Simulation summary

Task: estimate the r²SCAN result for a (100)-oriented VW₈ surface (I4/mmm) (4.7 Å film).
Answer: density of states within about 0.2 eV of the Fermi level 0.794 states/eV per atom

Q: What does r²SCAN give for the point defect Pt(Cr) in CrIr₃ (Pm-3m) (25% Pt)?
A: The density of states within about 0.4 eV of the Fermi level is 0.795 states/eV per atom, the spin polarisation near the Fermi level is 16.81 %, the net spin moment of the cell is 3.716 μB and the largest spin moment on one atom is 2.451 μB.

Q: What does PBEsol+SOC give for UV2O6 (P-31m)?
A: The largest spin moment on one atom is 1.291 μB and the largest orbital moment on one atom, in size is 1.075 μB.

Task: estimate the PET-OMat-S (machine-learned potential) result for a (10-10)-oriented TiPd₂In surface (P6₃/mmc) (11.4 Å film).
Answer: surface energy 1.45 J/m²

Q: What does HSE06 give for a (11-20)-oriented SrGeTeO₆ surface (P312) (7.6 Å film)?
A: The ionization potential is 7.86 eV.

Task: estimate the HSE06 result for CsPbI₃ (cesium lead triiodide) (Cmcm).
Answer: volume 47.8 Å³ per atom
In the lab, CsPbI3 (Pnma) shows a volume of 44.51 Å³/atom (295 K, diffraction).

Q: What does PBEsol give for a (110)-oriented Mg₂Pd₂In₃ surface (C2/m) (7.8 Å film)?
A: The calculated band gap is 0.00 eV.

Task: estimate the rev-vdW-DF2 result for a 2D sheet of VSnS₂Se₂ (P2/m) (1 layer).
Answer: density of states within about 0.2 eV of the Fermi level 0.552 states/eV per atom, spin polarisation near the Fermi level 58.40 % and largest spin moment on one atom 0.939 μB

Task: estimate the r2SCAN+D3(BJ) result for Ba₂BiSb₃O₈ (Cm).
Answer: energy of mixing from BaBi2O4 and BaSb2O4 in the C2/m structure -0.114 meV/atom

Task: estimate the HSE06 result for In2Al2PSb3 (Cmm2).
Answer: bulk modulus 56 GPa

Task: estimate the PBEsol result for the (100) surface of Ti2Au3 (P4/nmm) (10.1 Å film).
Answer: density of states within about 0.2 eV of the Fermi level 0.791 states/eV per atom, spin polarisation near the Fermi level 14.52 % and largest spin moment on one atom 0.949 μB

Task: estimate the mTASK result for the (10-10) surface of Zr2Ni4GaSb (P-3m1) (10.7 Å film).
Answer: work function 2.85 eV

Q: What does HISS give for a (001)-oriented K2NiF4-type C2S surface (11.6 Å film)?
A: The calculated smallest direct gap is 5.202 eV.

Q: What does BEEF-vdW give for a (11-20)-oriented ZrPdSn surface (P6₃/mmc) (9.3 Å film)?
A: The work function is 4.55 eV.

Q: What does HSE06 give for BeZn2STe2 (P63mc)?
A: The volume is 23.7 Å³ per atom.

Q: What does r²SCAN give for SrAgZn₂In (Imm2)?
A: The volume is 22.7 Å³ per atom.

Q: What does optB88-vdW give for ZrTaSi (P4/nmm) (remark: doubtful)?
A: The density of states within about 0.2 eV of the Fermi level is 0.396 states/eV per atom.

Task: estimate the PET-MAD-S 1.6 (machine-learned potential) result for a (110)-oriented TaNbSi surface (Fmmm) (4.4 Å film).
Answer: surface energy 2.52 J/m²

Task: estimate the MACE-MPA-0 (machine-learned potential) result for Y₈C₂BiSb₃ (Amm2).
Answer: volume 25.9 Å³ per atom

Task: estimate the r²SCAN result for Zn substituting for Mg (next to 7 Ag, 4 Mg and 3 Pd) in Mg4Pd2Ag3 (P-3m1) (1 in 16).
Answer: density of states within about 0.4 eV of the Fermi level 0.330 states/eV per atom

Task: estimate the PBEsol result for CaLaPdAg (Pm).
Answer: elastic Debye temperature 202.3 K

Q: What does PBEsol give for ZrTi₂PdNi₃P₄ (Pm)?
A: The density of states within about 0.4 eV of the Fermi level is 0.443 states/eV per atom and the energy of mixing from Zr3PdNi3P4 and Ti3PdNi3P4 in the Pm structure is 15.23 meV/atom.

Task: estimate the r²SCAN result for a (100)-oriented BaVN₃ surface (Cmcm) (6.4 Å film) (remark: doubtful: the cells may differ in a second way, such as a distortion that only some of them made, so their differences needn't come from the stated change).
Answer: work function 2.85 eV

Q: What does HSE06 give for a (010)-oriented AgCdInS₃ surface (Cm) (6.1 Å film)?
A: The surface energy is 0.41 J/m².

Task: estimate the r²SCAN result for the (10-10) surface of AgCuF6 (R-3) (4.5 Å film) (remark: doubtful).
Answer: largest spin moment on one atom 0.000 μB

Task: estimate the HSE06 result for ordered Mg₀.₅Zn₀.₅Te (Pnma).
Answer: calculated smallest direct gap 2.657 eV

Q: What does PBEsol give for MgLa₃Al₂ (P-3m1)?
A: The lowest optical phonon at the zone centre (negative if imaginary) is 50.42 cm⁻¹.

Task: estimate the r²SCAN result for Al substituting for Ni in NbIrNiZn (I-4m2) (1 in 8).
Answer: lattice constant a 3.920 Å, lattice constant c 7.314 Å, mean distance from the doped site to its 12 nearest neighbours 2.739 Å and change in volume per atom 0.983 %

Q: What does PBEsol give for CsRb2TaS2Se2 (Fmm2)?
A: The energy of formation is -1.19 eV per atom.

Task: estimate the HSEsol result for a (010)-oriented Ti₂Nb₃N₅ surface (C2/m) (8.6 Å film) (remark: doubtful: it includes the strain energy of another functional's geometry).
Answer: surface energy 1.49 J/m²

Q: What does PBEsol give for a (0001) film of CaAu3Zn3 (about 10 Å thick (on the ordered crystal's own axes))?
A: The density of states within about 0.2 eV of the Fermi level is 0.339 states/eV per atom.

Task: estimate the PBEsol result for LaAgSeTe (R-3m) (remark: doubtful: the cell is unstable against strain in DFT).
Answer: elastic constant C11 78.67 GPa, elastic constant C12 46.29 GPa, elastic constant C13 42.92 GPa, elastic constant C33 72.44 GPa and elastic constant C44 -70.57 GPa